Simulation summary

r²SCAN run on Ga₄CuPd₃ [R3] finished: atomic volume = 14.5 A^3/atom
r²SCAN run on Ni₉TaSb₂ [Pmmn] finished: atomic volume = 12.3 A^3/atom
PBEsol run on GaV₃N [Cmcm] finished: atomic volume = 11.6 A^3/atom
r2SCANh run on Ga₈Cd₈P₈OS₇ [P1] finished: atomic volume = 21.8 A^3/atom
r²SCAN run on Dy₃Sb₅O₁₂ [I-43m] finished: atomic volume = 15.6 A^3/atom
r²SCAN run on V₅Ge [Cmmm] finished: atomic volume = 13.3 A^3/atom
r2SCANh run on Ag4Ga3Ru(SO4)8 [C2/m] finished: atomic volume = 12.4 A^3/atom
r²SCAN run on ScV2Al20 [Fd-3m] finished: atomic volume = 16.0 A^3/atom; vs observed: volume = 16.56 Å³/atom (diffraction)
r2SCAN+rVV10 run on AgSbSe [Pnma] finished: atomic volume = 28.9 A^3/atom
HSE06+D3 run on ZnMg₄O₅ [C2/m] finished: atomic volume = 9.1 A^3/atom
r²SCAN run on Cu2InBS4 [I-42m] finished: atomic volume = 17.3 A^3/atom
r²SCAN run on Ruddlesden–Popper V₃Sr₄O₁₀ finished: atomic volume = 12.1 A^3/atom